r2SCAN+D3(BJ) run on fluorite CdF2 (Fm-3m, no. 225), lattice fixed to that of CaF2 (remark: doubtful; without LO-TO splitting) finished: ω_max(Γ) = 309 cm^-1; vs lab value: unstrained CdF2 (Fm-3m): highest zone-centre phonon 315 cm⁻¹ (300 K, Raman scattering)